{"formula": "FeF3", "sg": "Fd-3m", "xc": "r2SCAN+U", "mean atomic volume [Å³ per atom]": 17.4, "lab value": "volume 17.20 Å³/atom (diffraction)"}
{"formula": "CrSnS2", "sg": "R-3m", "xc": "DFT (r2SCAN)", "mean atomic volume [Å³ per atom]": 20.9}
{"formula": "ZnCr2ZrSe6", "sg": "I4_1/amd, #141", "xc": "r2SCAN+rVV10", "mean atomic volume [Å³ per atom]": 22.4}
{"formula": "Ca6BiO8", "sg": "Fm-3m, #225", "xc": "DFT (r2SCAN)", "mean atomic volume [Å³ per atom]": 14.9}
{"formula": "Sr2CoTeSe5", "sg": "P21", "xc": "DFT (r2SCAN)", "mean atomic volume [Å³ per atom]": 28.2}
{"formula": "Cu3Sb2", "sg": "P3, #143", "case": "no spin", "xc": "r2SCAN+rVV10", "mean atomic volume [Å³ per atom]": 18.9}
{"formula": "NbGe2", "sg": "Cmcm", "xc": "DFT (r2SCAN)", "mean atomic volume [Å³ per atom]": 16.8}
{"formula": "Ca2LaAgFe4O12", "sg": "R32", "xc": "DFT (r2SCAN)", "mean atomic volume [Å³ per atom]": 10.8}
{"formula": "HoMnFeGaC", "sg": "C2/m, #12", "xc": "DFT (r2SCAN)", "mean atomic volume [Å³ per atom]": 14.7}
{"formula": "Cr2Be17", "sg": "R-3m, #166", "xc": "DFT (r2SCAN)", "mean atomic volume [Å³ per atom]": 8.5}
{"formula": "AgCuAl2S4", "sg": "Pc, #7", "xc": "DFT (r2SCAN)", "mean atomic volume [Å³ per atom]": 19.8}
{"formula": "BaCo2N2", "sg": "I4/mcm, #140", "xc": "DFT (r2SCAN)", "mean atomic volume [Å³ per atom]": 16.4}